We ran PBE on Cd6S3Se2Te in Cm, No. 8 and found that its average volume per atom is 28.8 A^3/atom. When Al6CoCu2Ni in P3m1, No. 156 is calculated with PBEsol, the average volume per atom is 13.9 A^3/atom. When Si8TaW3 in Cmmm, No. 65 is calculated with PET-MAD-S 1.6 (machine-learned potential), the average volume per atom is 13.6 A^3/atom. When Al4BP5 in Cm is calculated with r²SCAN, the average volume per atom is 18.6 A^3/atom. We ran PET-MAD-S 1.6 (machine-learned potential) on MgWO4 in I41/amd and found that its average volume per atom is 12.6 A^3/atom. Experiment gives MgWO4 (P2/c) a volume of 11.00 Å³/atom (diffraction). When IPd8Sb in P-4, No. 81 is calculated with MACE-MPA-0 (machine-learned potential), the average volume per atom is 17.8 A^3/atom. We ran EAM (force field) on B2 CoFe in Pm-3m and found that its average volume per atom is 11.4 A^3/atom. Experiment gives it a volume of 11.66 Å³/atom (diffraction). When ordered InAs0.25Sb0.5P0.25 in Pm, No. 6 is calculated with PET-OMat-S+D3(BJ) (machine-learned potential), the average volume per atom is 31.0 A^3/atom. We ran PET-OMAD-S (machine-learned potential) on LiSi2N3 in Cmc21 and found that its average volume per atom is 9.7 A^3/atom. When L10 PdPt in P4/mmm, No. 123 is calculated with WC, the average volume per atom is 14.8 A^3/atom. When BiBr3 in C2/m, No. 12 is calculated with PBE+D3(BJ), the average volume per atom is 35.6 A^3/atom. Experimentally, BiBr3 (C2/m) has a volume of 36.37 Å³/atom (diffraction). We ran PBE on AlO3Y in Imma, No. 74 and found that its average volume per atom is 10.4 A^3/atom. Experiment gives AlO3Y (P63/mmc) a volume of 12.34 Å³/atom (diffraction). We ran SevenNet-0 (machine-learned potential) on CoNi2PtSi4 in P21/m, No. 11 and found that its average volume per atom is 12.9 A^3/atom. When hcp Sr in P63/mmc is calculated with PET-OMAD-S (machine-learned potential), the average volume per atom is 52.1 A^3/atom. Measurements on Sr (Fm-3m) find a volume of 56.32 Å³/atom (diffraction). We ran rigid-ion Morse (force field) on MgO3Sn in Cm, No. 8 and found that its average volume per atom is 11.3 A^3/atom. When cubic O3SrTi in Pm-3m, No. 221 is calculated with PBEsol+U, the average volume per atom is 12.1 A^3/atom. Experimentally, it has a volume of 11.91 Å³/atom (diffraction). When HfO8Si3 in Immm, No. 71 is calculated with PBEsol, the average volume per atom is 9.2 A^3/atom. When InSb3Se3Te3 in Pm is calculated with PET-OMat-S+D3(BJ) (machine-learned potential), the average volume per atom is 28.5 A^3/atom. We ran LDA on In3Al3SbP5 in Cm and found that its average volume per atom is 23.7 A^3/atom. We ran PBEsol on ScGaO3 in R32 and found that its average volume per atom is 10.6 A^3/atom. We ran MACE-MPA-0 (machine-learned potential) on MgO3Ti in C2/m, No. 12 and found that its average volume per atom is 12.0 A^3/atom. When MgO3Ti (R-3) is measured, the volume is 10.26 Å³/atom (diffraction). We ran PBE on Ga4N3P in P3m1, No. 156 and found that its average volume per atom is 13.8 A^3/atom. We ran PBEsol on TiMo2RuN2 in Imm2 and found that its average volume per atom is 11.5 A^3/atom. We ran CHGNet 0.3.0 (machine-learned potential) on FeCoPt in P3m1 and found that its average volume per atom is 12.9 A^3/atom.